Calculated properties

| Crystal | Space group | Case | expt. | Method | Net magnetic moment [μB per atom] |
|---|---|---|---|---|---|
| trigonal Ge₂NiF₆ | P3̄, trigonal | - | - | SCAN0 | 0.22 |
| VZrS3Se | Cm | - | - | HSE06+D3(BJ) | 0.17 |
| D022 VPt3 | I4/mmm | +1.5% uniaxial strain along [110], other dimensions held | unstrained VPt3 (I4/mmm): saturation moment per atom = 0.025 μB (4.2 K, high-field magnetization to 150 kOe) | SOGGA11 | 0.00 |
| tetragonal Ni₄Pt | I4/m, tetragonal | uniaxial [110] strain of -4.5% | - | PBEsol+SOC | 0.55 |
| HfVSe2Te2 | P-6m2 | - | - | BEEF-vdW | 0.18 |
| monoclinic CoMg₂Sr₃O₆ | C2, monoclinic | - | - | DFT (r2SCAN) | 0.25 |
| tetragonal Fe₂Sb | P4/nmm, tetragonal | - | - | DFT-PBEsol | 1.46 |
| CuSiS3 | C2/m | - | - | DFT (LDA) | 0.00 |
| Ti2FeAl3 | R-3m | - | - | MVS | 0.71 |
| L10 PdMn | - | uniaxial [110] strain of -1.5% | - | SCAN | 0.00 |
| full-Heusler Fe₂MnGe | - | - | Fe2MnGe (hexagonal DO19, P63/mmc): saturation moment per atom = 1.255 μB (5 K, vibrating sample magnetometry) | PBEsol+SOC | 0.75 |
| cubic ordered Hf₀.₅Zr₀.₅Mn₂ | F4̄3m, cubic | uniaxial [110] strain of +0.5% | - | hybrid DFT (HSE06) | 1.83 |